Calculated properties

compound  symmetry  system  method  calculated band-gap energy [eV]  measured
Cu2Al3  P-3m1  on the lattice of Ru2Al3  SCAN  0.00  -
NaLi2TaO4  C2/m  -  r²SCAN+D3(BJ)-ATM  3.58  -
AlBNAs  No. 160  -3% isotropic strain within the (11-20) plane  HSE  0.73  -
Pt5GaP  P4/mmm  -3% uniaxial strain along [110]  r²SCAN+SOC  0.00  -
Ba4Tl3InBi2As2  No. 8  -  HSE  1.06  -
TaZr2S6  No. 164  -  HISS+SOC  0.00  -
NiCuSb2  No. 164  -2% isotropic strain within the (11-20) plane  HSE  0.00  -
Zr6PdSi2  P-62m  -  HSE  0.00  -
Ga3AlN2P2  No. 8  -  HISS+SOC  1.39  -
MgZn2O3  No. 139  +2.25% isotropic strain within the (001) plane  LAK  2.30  MgZn2O3 (alloy, P63mc): band gap 3.99 eV (film, optical transmission)
Cs3TlF4  No. 160  +2% isotropic strain within the (0001) plane  RS-DDH  6.96  -
ZnCd4S2Se3  No. 160  -  r²SCAN+D3(BJ)-ATM  1.05  -
K2SnZn2Te4  No. 12  -  HISS  1.15  -
BaSi4O9  No. 5  -  vdW-DF2  4.09  -
K2InH5  P4/mmm  -  MS2  1.77  -
hexagonal GeSb4Te7  P-3m1  +1.5% uniaxial strain along [11-20]  HSE  0.48  GeSb4Te7 (amorphous): optical gap 0.5 eV (film, optical transmission)